Computed values

| compound | space group | functional | atomic volume [Å³/atom] | experiment |
|---|---|---|---|---|
| UIr2Si2 | #129 | DFT (r2SCAN) | 17 | volume = 16.25 Å³/atom (diffraction) |
| CsPdSi | #12 | r²SCAN+rVV10 | 29 | - |
| La3Fe2Si2P | #139 | DFT (r2SCAN) | 23 | - |
| TlGeCl2F | #11 | optB86b-vdW | 28 | - |